Simulation summary

DFT-PBE run on ZrGa₂ in No. 70 finished: E_f = -0.33 eV/atom
HSE06@PBE run on quartz-type boron arsenate in No. 152 finished: computed smallest direct gap = 6.565 eV
DFT-PBE run on α-PbO2-type tin dioxide finished: average volume per atom = 12.4 Å^3/atom [measured: SnO2 (P42/mnm): volume 11.97 Å³/atom (diffraction)]
DFT-PBEsol run on FeIr₃Ni₃Ge in No. 99 (remark: not the ground state) finished: E_f = -0.10 eV/atom
SevenNet-0 (machine-learned potential) run on La2MoFeGe2 in P-4m2 (remark: doubtful: it relaxed to a cell whose proportions differ from the given one's by over 8%) finished: elastic tensor component C44 = 16.69 GPa, Voigt-Reuss-Hill Poisson ratio ν_VRH = 0.373, longitudinal sound speed in the polycrystalline material = 3.424 km/s, S-wave velocity of the polycrystalline material = 1.540 km/s, Debye temperature derived from elastic moduli = 183.7 K
DFT (r2SCAN) run on SnSiGe₂ in No. 25, (010) biaxial strain, ε = -3% finished: distance from Sn to its farthest first-shell neighbor = 2.566 angstrom, perpendicular strain ε⊥ along the (010) normal = 1.847 %
DFT (r2SCAN) run on Co₂PdGe in No. 225 (remark: doubtful) finished: E_f = 0.03 eV/atom
DFT-PBE run on Sr₂PH in No. 123 finished: lowest q = 0 optical phonon frequency ν_opt (minus sign if imaginary) = -29.81 1/cm
PET-MAD-S 1.6 (machine-learned potential) run on ZrSi5N8 in I-4 finished: elastic tensor component C11 = 264.7 GPa, elastic tensor component C12 = 299.2 GPa, elastic tensor component C13 = 189.8 GPa, elastic tensor component C33 = 274.0 GPa, elastic tensor component C44 = 127.0 GPa
PW91 run on Cu3MnSb2 in P4mm finished: magnetic moment per atom = 0.64 μ_B/atom
DFT-PBEsol run on W3Mo5N8 in Cm, -1% biaxial strain in the (001) plane finished: unit-cell edge length a = 9.751 angstrom, unit-cell parameter b = 5.619 angstrom, unit-cell edge length c = 5.704 angstrom, crystal density = 12.15 g/cm³, mean nearest-neighbour (NN) spacing = 2.135 angstrom, shortest W–neighbor distance in the first coordination shell = 2.112 angstrom
WC run on Li₂TaNbO₆ in No. 5, uniaxial strain ε = +0.5% along [010] (remark: doubtful) finished: directionally averaged hole effective mass (harmonic mean) = 1.462 mₑ
PET-OMAD-S+D3(BJ) (machine-learned potential) run on Sn₄S₅Se₃ in No. 8, uniaxial strain ε = -3% along [010] finished: strain energy = 6.698 meV/atom, applied uniaxial stress (σ > 0 for tension) = -3.344 GPa
PET-MAD-S 1.6 (machine-learned potential) run on Pb₂SSe in No. 166, (0001) biaxial strain, ε = -0.75% (remark: without LO-TO splitting) finished: highest-frequency Γ mode without LO–TO splitting = 189 1/cm
vdW-DF-cx run on WMoO₆ in No. 85 (remark: doubtful) finished: directionally averaged hole effective mass (harmonic mean) = 1.822 mₑ
DFT (LDA) run on CrSBr in Pmmn, spins ferromagnetic finished: magnetic moment per atom = 1.00 μ_B/atom [measured: CrSBr (orthorhombic layered van der Waals, Pmmn): saturation moment per atom 0.9167 μB (single crystal, in a saturating field, magnetization)]
DFT (r2SCAN) run on rutile-type ZrO2 in P42/mnm (remark: doubtful: it includes the strain energy of another functional's geometry) finished: E_f = -3.74 eV/atom [measured: ZrO2 (phase not stated): formation enthalpy -1101.3 kJ/mol, or -3.8047 eV/atom (298 K)]
DFT-PBE run on LiFePb4 in I4/mcm finished: magnetic moment per atom = 0.00 μ_B/atom
PET-OMat-S (machine-learned potential) run on Chevrel-phase BaMo₆S₈, (0001) biaxial strain, ε = +0.8% finished: strain energy = 0.742 meV/atom, average in-plane normal stress (+ tensile, − compressive) = 0.716 GPa
DFT-PBEsol run on Ca₂Sc₂CAs₂ in No. 187, uniaxial strain ε = +1.2% along [0001] finished: strain energy = 0.885 meV/atom, applied uniaxial stress (σ > 0 for tension) = 0.906 GPa
vdW-DF-cx run on Zn4SnGeSi2N8 in P1 finished: average volume per atom = 11.5 Å^3/atom
DFT-PBE run on Li₂SbNbO₆ in No. 146 (remark: doubtful: it includes the strain energy of another functional's geometry) finished: E_f = -1.96 eV/atom
PET-OMat-S (machine-learned potential) run on In₂BAl₂N₅ in No. 160 finished: average volume per atom = 11.8 Å^3/atom
DFT (LDA) run on dicobalt phosphide in No. 225 finished: lowest q = 0 optical phonon frequency ν_opt (minus sign if imaginary) = 315.7 1/cm